According to an estimate of Ce³⁺'s light (PBEsol ΔSCF and a learned potential's force constants), LuLa₅Si₁₂N₂₂ (P4nc) has an estimated Stokes shift of Ce³⁺ of 0.34 eV and an estimated width of each of Ce³⁺'s two emission bands at 300 K of 250 meV. At the an estimate of Ce³⁺'s light (r2SCAN+U ΔSCF and a learned potential's force constants) level, LuGdRb₂O₄ (P2/m) shows an estimated Stokes shift of Ce³⁺ of 0.29 eV and an estimated width of each of Ce³⁺'s two emission bands at 300 K of 233 meV. According to an estimate of Ce³⁺'s light (r2SCAN+U ΔSCF and a learned potential's force constants), Al₃YS₆ (P3̄1c) has an estimated Stokes shift of Ce³⁺ of 0.13 eV and an estimated width of each of Ce³⁺'s two emission bands at 300 K of 146 meV. According to an estimate of Ce³⁺'s light (PBEsol ΔSCF and a learned potential's force constants), Li4CaMg2Ge2N6 (P-1) has an estimated Stokes shift of Ce³⁺ of 0.27 eV and an estimated width of each of Ce³⁺'s two emission bands at 300 K of 227 meV.